{"compound": "Ga3Al2P4As", "space_group": "R3m", "system": "(0001) plane strained biaxially by +0.5%", "method": "DFT-PBEsol", "hole effective mass m_h* harmonically averaged over directions [m_e]": 0.233, "energy relative to the unstrained structure [meV/atom]": 0.536, "mean biaxial stress (tension positive) [GPa]": 0.919}
{"compound": "SrIn2S4 (strontium indium sulfide)", "space_group": "I422", "method": "MVS", "CBM effective mass [m_e]": 0.32}
{"compound": "Hf3NbRh12", "space_group": "Im-3m", "method": "PET-MAD-S 1.6 (machine-learned potential)", "average volume per atom [A^3/atom]": 14.9}
{"compound": "YAuSnS3", "space_group": "Cmcm", "method": "WC", "hole effective mass m_h* harmonically averaged over directions [m_e]": 0.328}
{"compound": "Nb2MnFeIr2Al2", "space_group": "P-4m2", "method": "DFT (LDA)", "bulk modulus K [GPa]": 251}
{"compound": "Ge2Si3C2", "space_group": "R3m", "system": "at 1.5 GPa", "method": "DFT (r2SCAN)", "density of states within about 0.4 eV of the Fermi energy [states/eV per atom]": 0.128}
{"compound": "LiLa2FeO6", "space_group": "R-3", "system": "uniaxially strained by +0.75% along [0001]", "method": "LDA+U", "remark": "not the ground state", "maximum site-projected spin moment [μ_B]": 2.523, "energy relative to the unstrained structure [meV/atom]": 0.435, "applied uniaxial stress (σ > 0 for tension) [GPa]": 1.739}
{"compound": "GaCoF6", "space_group": "R-3", "system": "uniaxially strained by -0.75% along [0001]", "method": "DFT-PBEsol", "average volume per atom [A^3/atom]": 11.8}
{"compound": "C12H12S4", "space_group": "P21/c", "system": "under 4 GPa pressure", "method": "rVV10", "average volume per atom [A^3/atom]": 8.7, "measured": "C12H12S4 (P21/c) at ambient pressure: volume = 10.66 Å³/atom (296 K, diffraction)"}
{"compound": "MgPb2ZnTe4", "space_group": "P3m1", "system": "on the lattice of MgHg2ZnTe4", "method": "TPSS", "density of states within about 0.2 eV of the Fermi energy [states/eV per atom]": 0.046}
{"compound": "Zr2PtSiGe", "space_group": "I4/m", "system": "lattice fixed to that of Ti2PtSiGe", "method": "r2SCAN+SOC", "density of states within about 0.4 eV of the Fermi energy [states/eV per atom]": 0.380}
{"compound": "Ag4Al3GaTe8", "space_group": "Cm", "system": "uniaxially strained by -4.5% along [001]", "method": "hybrid DFT (HSE06)", "remark": "doubtful", "calculated energy band gap [eV]": 0.31}
{"compound": "Ba2BO3Br", "space_group": "P321", "method": "DFT-PBEsol", "relative permittivity ε_r (electronic contribution, averaged over directions)": 3.029, "long-wavelength refractive index n_∞ averaged over polarisation directions": 1.740, "birefringence (n_e − n_o)": -0.026}
{"compound": "RuFe3Al4", "space_group": "P4/mmm", "method": "DFT (r2SCAN)", "remark": "doubtful: it relaxed to a cell whose proportions differ from the given one's by over 8%", "average volume per atom [A^3/atom]": 12.7}
{"compound": "Sc6CoNi", "space_group": "Pmmm", "method": "BEEF-vdW", "density of states within about 0.2 eV of the Fermi energy [states/eV per atom]": 1.482, "spin polarization near E_F [%]": -2.50, "maximum site-projected spin moment [μ_B]": 0.445}
{"compound": "KYCoCl6", "space_group": "P312", "method": "DFT-PBEsol", "magnetization M [μB per atom]": 0.33}